α-Ti [P63/mmc] by PBEsol -> lattice constant a 2.901 Å, lattice constant c 4.589 Å, density 4.755 g/cm³, mean distance to the nearest neighbour 2.840 Å, shortest distance from Ti to another atom 2.840 Å; vs lab value: a = 2.95, c = 4.69 Å (hcp, 293 K, derived from rounded cell volume and c/a), density = 4.5 g/cm³ (298 K)
ordered GeSe0.5Te0.5 [P4/mmm], at 0.5 GPa by r²SCAN -> lattice constant a 4.094 Å, lattice constant c 5.791 Å, density 6.020 g/cm³, mean distance to the nearest neighbour 2.895 Å, shortest distance from Te to its first shell of neighbours 2.895 Å, longest distance from Te to its first shell of neighbours 2.895 Å
ordered Cd0.25Zn0.75O [Pm], -1% uniaxial strain along [010] by PBEsol -> lattice constant a 5.385 Å, lattice constant b 3.267 Å, lattice constant c 5.827 Å, density 6.035 g/cm³, mean distance to the nearest neighbour 1.989 Å, shortest distance from Cd to its first shell of neighbours 2.157 Å
Ba2CuO2Te [P4/mmm], +1% uniaxial strain along [001] by PBE -> lattice constant a 4.143 Å, lattice constant c 8.071 Å, density 5.968 g/cm³, mean distance to the nearest neighbour 2.566 Å, shortest distance from Ba to its first shell of neighbours 2.755 Å, longest distance from Ba to its first shell of neighbours 2.755 Å
CdZnC4N4S4 [I-4], +2.4% biaxial strain in the (001) plane by PBEsol -> lattice constant a 11.29 Å, lattice constant c 4.477 Å, density 2.385 g/cm³, mean distance to the nearest neighbour 1.460 Å, shortest distance from C to its first shell of neighbours 1.175 Å, longest distance from C to its first shell of neighbours 1.175 Å; vs lab value: unstrained CdZnC4N4S4 (I-4): a = 11.135, c = 4.376 Å (X-ray diffraction)
ordered MoS0.75Se1.25 [Pm], +1% uniaxial strain along [100] by PBE+D3(BJ) -> lattice constant a 5.640 Å, lattice constant b 3.221 Å, lattice constant c 12.55 Å, density 6.371 g/cm³, mean distance to the nearest neighbour 2.455 Å, shortest distance from S to its first shell of neighbours 2.403 Å
A15 Ti3Sb by PBE -> lattice constant a 5.221 Å, density 6.194 g/cm³, mean distance to the nearest neighbour 2.687 Å, shortest distance from Ti to its first shell of neighbours 2.610 Å, longest distance from Ti to its first shell of neighbours 3.197 Å; vs lab value: a = 5.22 Å (A15)
Cs3Fe2F9 [P63/mmc] by PBE+U -> lattice constant a 6.445 Å, lattice constant c 15.30 Å; vs lab value: a = 6.345, c = 14.82 Å (Cs3Fe2F9 type)